Computed values

1. Ca2Al3Si4 (space group P2_1), Mg substituting for Ca (Mg_Ca) (site 1 of 2), 1 out of 8: DFT-PBEsol lattice constant a 5.615 Å, lattice constant b 7.909 Å, lattice constant c 7.883 Å, mean distance from the doped site to its 18 nearest neighbours 3.269 Å, change in volume per atom -0.493 %
2. Pb3Sn3Se2Te4 (space group C2/m), In substituting for Sn (In_Sn) (site 2 of 2), doped with 11.1% indium: DFT-r2SCAN (remark: doubtful: the cells may differ in a second way, such as a distortion that only some of them made, so their differences needn't come from the stated change) lattice constant a 19.63 Å, lattice constant b 4.532 Å, lattice constant c 8.959 Å, mean distance from the doped site to its 6 nearest neighbours 3.152 Å, change in volume per atom 1.150 %
3. VPd3 (space group P63/mmc): DFT-r2SCAN lattice constant a 5.473 Å, lattice constant c 4.457 Å, density 10.63 g/cm³, mean distance to the nearest neighbour 2.703 Å, shortest distance between two atoms 2.697 Å
4. Sc3InN4 (space group Pm-3m): DFT-PBEsol lattice constant a 4.524 Å
5. PbSn2SSe2 (space group Fmmm): DFT-PBEsol lattice constant a 5.934 Å, lattice constant b 5.935 Å, lattice constant c 17.82 Å, density 6.716 g/cm³, mean distance to the nearest neighbour 2.938 Å, mean distance from S to its 6 nearest neighbours 2.947 Å
6. La3TiSb5 (space group P63/mcm): DFT-r2SCAN lattice constant a 9.605 Å, lattice constant c 6.333 Å; vs experiment: a = 9.532 Å (295 K, powder X-ray diffraction)
7. Ti3MoCo2Si3 (space group Amm2), Hf substituting for Ti (Hf_Ti) (site 2 of 2), 1 out of 12: DFT-r2SCAN lattice constant a 3.458 Å, lattice constant b 10.79 Å, lattice constant c 6.564 Å, mean distance from the doped site to its 11 nearest neighbours 2.765 Å, change in volume per atom 0.977 %
8. In5AsSb4 (space group Cm): DFT-r2SCAN lattice constant a 7.911 Å, lattice constant b 22.89 Å, lattice constant c 4.583 Å
9. VCrRuGa (space group F-43m): DFT-PBEsol (remark: doubtful) lattice constant a 5.934 Å, density 8.701 g/cm³, mean distance to the nearest neighbour 2.570 Å, shortest distance between two atoms 2.570 Å
10. Al4TiGeO10 (space group Amm2), Se substituting for O (Se_O) (next to 2 Al and 1 Ti), 1 out of 30: DFT-HSE06 lattice constant a 9.981 Å, lattice constant b 3.464 Å, lattice constant c 9.681 Å, mean distance from the doped site to its 3 nearest neighbours 2.358 Å, change in volume per atom 4.865 %
11. Hf2V3Co (space group R-3m): DFT-r2SCAN lattice constant a 5.096 Å, lattice constant c 12.35 Å
12. Mg5GaSn (space group P4/mmm), Hg substituting for Ga (Hg_Ga), 1 out of 8: DFT-r2SCAN lattice constant a 4.654 Å, lattice constant c 7.145 Å, mean distance from the doped site to its 8 nearest neighbours 2.794 Å, change in volume per atom 0.371 %
13. ZrNi2Si2 (space group I4/mmm), In substituting for Si (In_Si), 1 out of 10: DFT-r2SCAN lattice constant a 3.795 Å, lattice constant c 9.732 Å, mean distance from the doped site to its 5 nearest neighbours 2.472 Å, change in volume per atom 3.339 %
14. RuCoNiAl (space group I-4m2): DFT-PBEsol lattice constant a 3.612 Å, lattice constant c 7.318 Å, density 8.544 g/cm³, mean distance to the nearest neighbour 2.554 Å, shortest distance between two atoms 2.554 Å
15. In2AlBP4 (space group Amm2): DFT-r2SCAN lattice constant a 3.836 Å, lattice constant b 7.671 Å, lattice constant c 11.15 Å
16. BaSi2 (space group Cmmm): DFT-PBEsol lattice constant a 4.118 Å, lattice constant b 7.113 Å, lattice constant c 5.001 Å, density 4.387 g/cm³, mean distance to the nearest neighbour 2.731 Å, mean distance from Si to its 3 nearest neighbours 2.374 Å; vs experiment: BaSi2 (orthorhombic BaSi2 type, Pnma): density 3.68 g/cm³